First-principles data

Formula & Space group & Case & Functional & Remark & Result & experiment \\
\hline
La2PbSnO6 & R-3 & - & DFT-LDA & - & E$_{form}$ -2.57 eV/atom & - \\
Si3Sb4 & P63/m & -1.5% uniaxial strain along [1-100] & PET-OMAD-S (machine-learned potential) & - & cell volume per atom 31.1 Å^3/atom & - \\
cubic cesium lead fluoride & Pm$\bar{3}$m & - & HSE06 hybrid DFT & - & calculated VBM–CBM gap 3.75 eV & - \\
LuCsS$_2$ & R$\bar{3}$m & - & DFT (PBE) & - & density ρ 5.458 g/cm^3; average distance from each atom to its closest neighbor 2.921 angstrom; cell length a 4.033 angstrom; c-axis lattice parameter 24.11 angstrom; average distance from the Cs site to its 6 nearest neighbors 3.475 angstrom & a = 3.98, c = 23.91 Å \\
Si2CGe & I-42d & +2% biaxial strain in the (001) plane, other dimensions held & GFN1-xTB (tight binding) & without LO-TO splitting & ω$_{max}$(Γ) 510 1/cm & - \\
Ga$_5$InP$_6$ & Cm & ε$_{biax}$ = +3% in the (001) plane & DFT (PBE) & doubtful & low-frequency dielectric constant 14.3 & - \\
MnCrTe$_2$ & P4/mmm & - & HSE06 hybrid DFT & - & maximum local spin moment 4.520 Bohr magnetons & - \\
WGa$_3$Sc$_3$O$_{12}$ & R3 & - & PET-OMAD-S (machine-learned potential) & - & cell volume per atom 10.8 Å^3/atom & - \\
ScYN$_2$ & P4/mmm & +1.6% [110] uniaxial strain & WC & without LO-TO splitting & ω$_{max}$(Γ) 525 1/cm & - \\
ReMo$_2$S$_5$Se & - & two-dimensional (2D) nanosheet, uniaxial strain ε$_{xx}$ = +2%, x ∥ shortest lattice vector & WC & doubtful & work function 4.40 eV & - \\
β-InSe & P63/mmc & - & HSE06@PBE & - & calculated minimum direct band gap 0.980 eV & band gap = 1.34 eV (as the energy of the lowest free exciton, at 17 K, by optical absorption, on a single crystal) \\
RuNi3Ge4 & Pm & - & DFT (PBEsol) & - & E$_{form}$ -0.35 eV/atom & - \\